Q: What does HSE06 give for Li5SbO5 (C2/m)?
A: The theoretical lowest direct bandgap is 5.41 eV, the mass density is 3.71 g/cm3 and the formation energy with respect to competing phases is -20 meV atom⁻¹.

Task: estimate the r²SCAN+U result for Mg2NiIrO6 (R3).
Answer: theoretical lowest direct bandgap 0.92 eV

Task: estimate the HSE06 result for Hf3SiO8 (I-42m).
Answer: theoretical lowest direct bandgap 6.57 eV

Q: What does HSE06 give for potassium triniobate (KNb3O8) (Cmcm)?
A: The theoretical lowest direct bandgap is 4.36 eV, the mass density is 4.06 g/cm3 and the formation energy with respect to competing phases is -7 meV atom⁻¹.

Task: estimate the HSE06+D3 result for tetradymite Bi14Te13S8.
Answer: theoretical lowest direct bandgap 0.59 eV, theoretical electronic band gap E_g with SOC included 0.36 eV, mass density 7.76 g/cm3 and formation energy with respect to competing phases 21 meV atom⁻¹

Task: estimate the HSE06 result for Pr2ScNbO7 (Imma) (remark: 4f levels left out).
Answer: theoretical lowest direct bandgap 4.34 eV

In the lab, In2Se3 (phase not stated) shows a smallest direct gap of 1.42 eV (direct).
Q: What does HSE06 give for indium(III) selenide (In2Se3) (P-3m1)?
A: The theoretical lowest direct bandgap is 1.16 eV.

Measurements on LaFeO3 (orthorhombic, Pnma) find a density of 6.63 g/cm³.
Task: estimate the HSE06 result for rhombohedral lanthanum ferrite.
Answer: theoretical lowest direct bandgap 3.73 eV, mass density 6.69 g/cm3 and formation energy with respect to competing phases 8 meV atom⁻¹

Task: estimate the r²SCAN+rVV10 result for Ag2BeSiTe4 (I-4).
Answer: theoretical lowest direct bandgap 1.39 eV

Task: estimate the HSE06 result for Bi2Mg4O9 (P-3c1).
Answer: theoretical lowest direct bandgap 3.03 eV, mass density 6.40 g/cm3 and formation energy with respect to competing phases 20 meV atom⁻¹

Task: estimate the HSE06 result for Al2SeO6 (Pnnm).
Answer: theoretical lowest direct bandgap 4.82 eV

As measured, CuGaS2 (I-42d) has a band gap of 2.53 eV and a band gap of 2.43 eV.
Q: What does HSE06 give for chalcopyrite copper gallium sulfide?
A: The theoretical lowest direct bandgap is 2.15 eV and the theoretical electronic band gap E_g with SOC included is 2.14 eV.

Task: estimate the HSE06 result for SrNdAlO4 (Cmcm) (remark: 4f levels left out).
Answer: theoretical lowest direct bandgap 4.59 eV

Task: estimate the HSE06 result for Ca4As2S (I4/mmm).
Answer: theoretical lowest direct bandgap 1.33 eV, theoretical electronic band gap E_g with SOC included 1.29 eV, mass density 2.86 g/cm3 and formation energy with respect to competing phases 227 meV atom⁻¹

Task: estimate the HSE06 result for Hf2Ti3Sn5O15 (Pmm2).
Answer: theoretical lowest direct bandgap 2.44 eV and theoretical electronic band gap E_g with SOC included 2.28 eV

Q: What does HSE06 give for NaTbSi2O6 (P-1) (remark: 4f levels left out)?
A: The theoretical lowest direct bandgap is 6.11 eV.

Q: What does HSE06 give for BeGeAsP (Cc)?
A: The theoretical lowest direct bandgap is 1.71 eV.

Q: What does HSE06 give for Pb4(CO3)Cl6·H2O (P21/m)?
A: The theoretical lowest direct bandgap is 4.70 eV.

Experiment gives CuGaTe2 (chalcopyrite, I-42d) a band gap of 1.23 eV and a density of 5.95 g/cm³ (298 K).
Task: estimate the HSE06+D3 result for chalcopyrite CuGaTe2 (I-42d) (no spin).
Answer: theoretical lowest direct bandgap 1.58 eV and mass density 6.15 g/cm3

Q: What does HSE06 give for Gd4Al4O11 (Pm)?
A: The theoretical lowest direct bandgap is 2.51 eV.

Q: What does HSE06 give for KErTe2 (R-3m) (remark: 4f levels left out)?
A: The theoretical lowest direct bandgap is 3.11 eV.

Q: What does HSE06 give for Ti3Sn2O10 (P-42_1m)?
A: The theoretical lowest direct bandgap is 3.56 eV.

Q: What does HSE06 give for Nb2SeF14 (P2_1/c)?
A: The theoretical lowest direct bandgap is 6.97 eV.

Experiment gives Cu2GaAlTe4 (alloy, I-42d) a band gap of 1.65 eV (film, optical absorption) and a band gap of 1.45 eV (nanostructure).
Task: estimate the HSE06 result for Cu2GaAlTe4 (I-42m).
Answer: theoretical lowest direct bandgap 1.17 eV and theoretical electronic band gap E_g with SOC included 0.85 eV

Q: What does HSE06 give for MgCN2 (R-3m)?
A: The theoretical lowest direct bandgap is 5.94 eV.

Q: What does HSE06 give for Mg2Ti3O8 (P6_3mc)?
A: The theoretical lowest direct bandgap is 4.53 eV.

Task: estimate the HSE06 result for CuCd2InS4 (Pmn2_1).
Answer: theoretical lowest direct bandgap 1.53 eV and theoretical electronic band gap E_g with SOC included 1.52 eV

Task: estimate the HSE06 result for NaAlP2S6 (Fdd2).
Answer: theoretical lowest direct bandgap 3.77 eV

Q: What does HSE06 give for MgGaAlO4 (P4_122)?
A: The theoretical lowest direct bandgap is 5.61 eV, the mass density is 4.56 g/cm3 and the formation energy with respect to competing phases is -14 meV atom⁻¹.

Q: What does HSE06 give for Al4C2SeS (I-4)?
A: The theoretical lowest direct bandgap is 2.28 eV, the mass density is 3.20 g/cm3 and the formation energy with respect to competing phases is 8 meV atom⁻¹.

Task: estimate the HSE06 result for half-Heusler TiPtSn (F-43m).
Answer: theoretical lowest direct bandgap 2.18 eV

Q: What does HSE06 give for In2SeS (P3m1)?
A: The theoretical lowest direct bandgap is 2.02 eV and the theoretical electronic band gap E_g with SOC included is 1.03 eV.